Computed values

crystal, space group, system, method, remark, result, measured
C2TaTi, "P4/mmm, tetragonal", -, WC, -, D(E) averaged from about 0.2 eV below to about 0.2 eV above EF 0.295 states/eV per atom; mean magnitude of the group velocity on the Fermi surface 6.974 10⁵ m/s, -
heazlewoodite (nickel subsulfide), -, -, GGA-PBEsol, -, a-axis lattice constant 5.638 Å; cell parameter along the c axis 7.005 Å; density 6.205 g/cc; average nearest-neighbor distance 2.218 Å, "a = 5.746, c = 7.134 Å (heazelwoodite, rhombohedral), density 5.82 g/cm³ (heazlewoodite)"
rock-salt scandium arsenide, "Fm-3m, cubic", +1% biaxial strain in the (001) plane, GGA-PBEsol, -, cell volume per atom 20.1 Å^3/atom, unstrained ScAs (Fm-3m): volume 20.39 Å³/atom (diffraction)
C3HfMoW, "P3m1, trigonal", -, r²SCAN, -, D(E) averaged from about 0.2 eV below to about 0.2 eV above EF 0.462 states/eV per atom, -
ZnSiN2 (zinc silicon nitride), "R-3m, rhombohedral", +1% biaxial strain in the (11-20) plane, mBJ, -, calculated smallest valence-to-conduction band gap at the same k-point 3.981 eV, -
AlNb3Ru2, "P4/mmm, tetragonal", -, GGA-PBEsol, -, bulk elastic modulus 192 GPa, -
NiAs-type PtSn, -, -, GGA-PBEsol, without LO-TO splitting, highest optical phonon frequency at Γ 191 cm^-1, -
ordered Sn0.5Si0.5O2, "I-4, tetragonal", -1.2% uniaxial strain along [001], r²SCAN, -, "energy relative to the unstrained structure 0.244 meV/atom; uniaxial stress (+ tensile, − compressive) -0.276 GPa", -
C4Si3Ti, "P-4m2, tetragonal", -1% biaxial strain in the (001) plane, GGA-PBEsol, -, cell volume per atom 10.8 Å^3/atom, -
AlB5N6, P31m, -, PET-OMAD-S (machine-learned potential), -, cell volume per atom 6.5 Å^3/atom, -
Mo2TaC2N, P-3m1, -, r²SCAN, -, ΔHf -0.28 eV per atom, -
rock-salt tantalum carbide, "Fm-3m, cubic", +1.6% biaxial strain in the (001) plane, MACE-MPA-0 (machine-learned potential), -, cell volume per atom 11.4 Å^3/atom, unstrained TaC (Fm-3m): volume 11.04 Å³/atom (diffraction)
Al4AsP3, P-43m, -, GFN1-xTB (tight binding), -, polycrystalline longitudinal sound velocity 6.629 km/s; aggregate shear-wave velocity VS 3.659 km/s; ΘD (elastic) 437.1 K, -
α-calcium, -, -, GGA-PBEsol, -, D(E) averaged from about 0.2 eV below to about 0.2 eV above EF 1.245 states/eV per atom; mean magnitude of the group velocity on the Fermi surface 3.495 10⁵ m/s; GH 8.00 GPa; polycrystalline Young's modulus (Hill) 20.90 GPa; elastic stiffness constant C11 22.71 GPa; elastic stiffness constant C12 15.58 GPa, "shear modulus 7.4 GPa (fcc), Young's modulus 20 GPa (fcc), C11 27.8 GPa (inelastic neutron scattering), C12 18.22 GPa (inelastic neutron scattering)"
hcp Y, P63/mmc, -, DFT-LDA, -, D(E) averaged from about 0.2 eV below to about 0.2 eV above EF 1.974 states/eV per atom; mean magnitude of the group velocity on the Fermi surface 2.782 10⁵ m/s, -
InGa2P3, I-4m2, -, GGA-PBEsol, -, density 4.413 g/cc; average nearest-neighbor distance 2.394 Å; a-axis lattice constant 3.941 Å; cell parameter along the c axis 16.82 Å; average of the 4 shortest interatomic distances from the Ga site 2.373 Å, -
AlGaO3, "R3m, rhombohedral", +0.5% biaxial strain in the (0001) plane, PET-OMat-S+D3(BJ) (machine-learned potential), -, cell volume per atom 10.5 Å^3/atom, -
In (indium), "I4/mmm, tetragonal", at 0.5 GPa, r²SCAN, -, electrical resistivity at 300 K 9.5 μΩ·cm, "In (body-centred tetragonal, I4/mmm) at ambient pressure: resistivity 8.37 μΩ cm (293 K)"
BN, Fmm2, -, rev-vdW-DF2, without LO-TO splitting, highest optical phonon frequency at Γ 1347 cm^-1, "BN (hexagonal, AA' stacking, P63/mmc): highest zone-centre phonon 1366 cm⁻¹ (Raman spectroscopy)"
tetragonal palladium oxide, -, at 15 GPa, HSE, -, calculated energy gap 0.95 eV, "PdO (P42/mmc) at ambient pressure: optical gap 0.8 eV (298 K, Kramers-Kronig analysis)"
GaAu, P4/nmm, -, SCAN, -, D(E) averaged from about 0.2 eV below to about 0.2 eV above EF 0.269 states/eV per atom, -
Sc2BC2, I4/mmm, -, r²SCAN, -, D(E) averaged from about 0.2 eV below to about 0.2 eV above EF 0.349 states/eV per atom, -
ordered Cd0.5Zn0.5S, "P3m1, trigonal", -, r2SCAN+D3(BJ), -, cell volume per atom 22.1 Å^3/atom, -
ordered Ga0.5Al0.5As, "P3m1, trigonal", -, PBEsol+D3(BJ), -, cell volume per atom 22.4 Å^3/atom, -
K2Te (potassium telluride), "Fm-3m, cubic", -2% biaxial strain in the (001) plane, r²SCAN, -, cell volume per atom 44.6 Å^3/atom, unstrained K2Te (Fm-3m): volume 45.15 Å³/atom (diffraction)
SiC (silicon carbide), "P-6m2, hexagonal", -, TPSS, -, D(E) averaged from about 0.2 eV below to about 0.2 eV above EF 0.278 states/eV per atom; mean magnitude of the group velocity on the Fermi surface 10.85 10⁵ m/s, -
ordered Si0.5Sn0.5, "P-6m2, hexagonal", -2.4% biaxial strain in the (0001) plane, GGA-PBEsol, -, ΘD (elastic) 307.6 K, -
half-Heusler LuPtSb, "F-43m, cubic", -, DFT-LDA, -, ΔHf -1.19 eV per atom, -
PtSb, P63/mmc, on the lattice of NiSb, MACE-MPA-0 (machine-learned potential), -, bulk elastic modulus 296 GPa, -
ordered MoSb0.5P0.5, "P-6m2, hexagonal", on the lattice of Mo2AsP, GGA-PBEsol, -, basal-plane ρλ 12.64 10⁻¹⁶ Ω m²; ρ × λ parallel to the c axis 7.452 10⁻¹⁶ Ω m², -
Li2O (lithium oxide), "Fm-3m, cubic", +1.2% biaxial strain in the (111) plane, PET-OMat-S (machine-learned potential), -, "κl,avg (300 K) 17.05 W/m-K; basal-plane (⊥ c) lattice thermal conductivity at T = 300 K 16.30 W/m-K; lattice thermal conductivity κL along c at 300 K 18.57 W/m-K; isotropic average of the lattice thermal conductivity tensor at 300 K in the absence of isotopic disorder 17.55 W/m-K", -
PtCu3, Pm-3m, -, GGA-PBEsol, -, bulk elastic modulus 202 GPa, -